Crystal & Space group & Case & Method & Remark & Computed minimum vertical band gap [eV] & expt. \\
\hline
double perovskite LiSr2ReO6 & Fm-3m & - & PBE0 & - & 3.907 & - \\
trigonal Cd3ZnSe4 & P3m1 & -0.75% biaxial strain in the (0001) plane & PBE & - & 0.719 & - \\
rhombohedral PbLa2TiO6 & R-3 & - & PBE0 & - & 4.037 & - \\
trigonal SnSi3O8 & P3m1 & - & HSE06 & - & 5.028 & - \\
cubic potassium niobium oxide & Pm-3m & +2.4% uniaxial strain along [111], other dimensions held & GW (G₀W₀@PBE) & - & 2.952 & - \\
monoclinic palladium diarsenide & C2/c & on the lattice of PdP2 & optB88-vdW & - & 0.762 & - \\
tetragonal germanium oxide & - & +6.75% shear strain between [100] and [001] & WC & - & 1.112 & unstrained GeO2 (rutile, P42/mnm): band gap = 4.68 eV \\
trigonal GeBi4Te7 & P-3m1 & - & LDA & - & 0.328 & band gap = 0.17 eV (layered, alternating Bi2Te3 quintuple and GeBi2Te4 septuple layers, PbBi4Te7 type, single crystal, 23 K, ARPES) \\
trigonal InGaAl2N4 & P3m1 & +3% uniaxial strain along [0001] & PBE0@PBE & - & 2.649 & - \\
trigonal MgCdSe2 & P3m1 & - & r2SCAN0 & - & 3.353 & - \\
paraelectric LN & - & - & HSE06@PBE & - & 4.616 & LiNbO3 (R3c): smallest direct gap = 3.8 eV (single crystal, optical absorption) \\
hexagonal WSTe & P-6m2 & - & LDA & doubtful: the gap is so narrow that the bands may be crossed or inverted & 0.045 & - \\
cubic perovskite calcium titanium oxide & - & - & r2SCAN & - & 2.764 & CaTiO3 (orthorhombic perovskite, Pnma): smallest direct gap = 3.5 eV (Gamma-Gamma, approximate) \\
tetragonal scandium orthoniobate & P-4m2 & - & PBE & - & 2.115 & ScNbO4 (monoclinic wolframite-type, P2/c): band gap = 4.8 eV (powder, UV-vis diffuse reflectance) \\
rhombohedral cadmium(II) chloride & R-3m & - & r2SCAN+rVV10 & - & 4.326 & band gap = 6.4 eV (single crystal, near-normal-incidence reflectance) \\
tetragonal Tl2SnPbI6 & P4/m & - & PBEsol & - & 0.774 & - \\
cubic Na2LuAgI6 & Fm-3m & - & PBEsol & - & 2.083 & - \\
tetragonal HfZrGeSiO8 & I-4 & +1.6% biaxial strain in the (001) plane & HSE06@PBE & - & 6.015 & - \\
Mg2SiGeO6 & R3 & +1.5% biaxial strain in the (0001) plane & PBE0@PBE & - & 7.228 & - \\
orthorhombic dicesium trisulfide & Cmc2_1 & - & HSE06@PBE & - & 2.453 & - \\
orthorhombic arsenous chloride & P2_12_12_1 & -3% uniaxial strain along [001], other dimensions held & rev-vdW-DF2 & - & 3.872 & - \\
epsilon-iron monosilicide & P2_13 & -3% uniaxial strain along [111] & GW (G₀W₀@PBE) & doubtful: the gap is so narrow that the bands may be crossed or inverted & 0.131 & unstrained FeSi (cubic FeSi (B20), P213): smallest direct gap = 0.07 eV (single crystal, 7 K, spectroscopic ellipsometry) \\
KScHf2O6 & Amm2 & at 2.5 GPa & GLLB-SC & - & 6.819 & - \\
rutile hafnium dioxide & - & -3% uniaxial strain along [100], other dimensions held & HSE06 & - & 5.833 & unstrained HfO2 (phase not stated): smallest direct gap = 5.9 eV \\